PBE+D3 gives Al2Mg3O6 (space group R3m) (ε_biax = +1.6% in the (0001) plane) (remark: doubtful) a mh* (harmonic average over directions) of 2.442 m_e. DFT (PBE) predicts that ordered Si0.5Ge0.5 (space group Cm) has an atomic volume of 21.9 Å^3/atom. optB86b-vdW predicts that a sheet of ZrSSe (+2% biaxial strain in its plane) (remark: doubtful) has an electron affinity of 5.26 eV. DFT (PBEsol) gives AlO6Sc3 (space group Cm) an atomic volume of 12.0 Å^3/atom. BLYP predicts that Cd2SSe (space group Pmc21) (Pmc21 order with 67% unlike pairs) has an atomic volume of 29.6 Å^3/atom. mBJ gives delafossite AgN2Ta (ε_biax = +2% in the (0001) plane) a me* of 0.49 m_e. PBE+D3(BJ) gives AsB3GaN3 (space group Cm) (at the lattice parameters of GaB3N3P) an average nearest-neighbor distance ⟨dNN⟩ of 1.557 Å and an As-site bond length averaged over the 3 nearest neighbours of 1.902 Å. DFT-LDA predicts that C4Fe3Ru (space group R3) (ε_biax = -0.75% in the (11-20) plane) has a theoretical Eg (direct) of 0.466 eV. PET-MAD-S 1.6 (machine-learned potential) gives 2H-zinc sulfide (ε_biax = +0.75% in the (10-10) plane) a strain energy Es of 0.995 meV/atom and a ⟨σ∥⟩ (tension positive) of 1.037 GPa. PET-OMat-S (machine-learned potential) predicts that Ni5Pt3Si4 (space group P3m1) (ε_biax = +0.75% in the (10-10) plane) has a strain energy Es of 0.891 meV/atom and a ⟨σ∥⟩ (tension positive) of 1.457 GPa. DFT (PBEsol) gives GaKZn2 (space group F-43m) a formation enthalpy of 0.31 eV/atom. LDA (VWN) predicts that GeSiW (space group I4mm) has a theoretical E_gap of 0.00 eV. PBE+D3 predicts that BaSb2 (space group C2/m) has a mean density of states in a window of roughly ±0.2 eV centred on EF of 0.429 states/eV per atom and a Fermi-surface average of vF of 4.944 10⁵ m/s. GFN1-xTB (tight binding) gives WSSe (space group P-3m1) (+1.5% biaxial strain in the (0001) plane) an atomic volume of 18.4 Å^3/atom. r2SCAN meta-GGA gives InP (space group R-3m) an atomic volume of 25.9 Å^3/atom. In experiments on InP (F-43m), the volume is 25.27 Å³/atom (diffraction). DFT (PBEsol) predicts that Al4PAs2Sb (space group R3m) (remark: doubtful) has a static dielectric constant of 12.0. DFT (PBE) gives ordered Hf0.5Zr0.25Ti0.25O2 (space group Amm2) a theoretical E_gap of 2.79 eV. r2SCAN meta-GGA predicts that tetragonal molybdenum disilicide has an atomic volume of 13.4 Å^3/atom. In experiments on it, the volume is 13.42 Å³/atom (diffraction). SevenNet-l3i5 (machine-learned potential) predicts that BaSrTi2O6 (space group P4/mmm) has a formation enthalpy of -3.11 eV/atom. PET-OMat-S (machine-learned potential) predicts that Al2C3Cs3Nb (space group P-62m) has an atomic volume of 22.7 Å^3/atom. DFT (PBE) gives RuCoPtSi6 (space group Imm2) (+1% biaxial strain in the (100) plane) an atomic volume of 14.8 Å^3/atom. r2SCAN+D3(BJ)-ATM gives an atomically thin sheet of SbScSeTe2 (remark: doubtful) an electron affinity of 4.65 eV. DFT (PBEsol) gives InBAsP (space group Pmn21) an atomic volume of 18.7 Å^3/atom. DFT (PBE) gives LiAgNb2O6 (space group R3) (+3.6% biaxial strain in the (0001) plane, other dimensions held) a theoretical E_gap of 2.44 eV.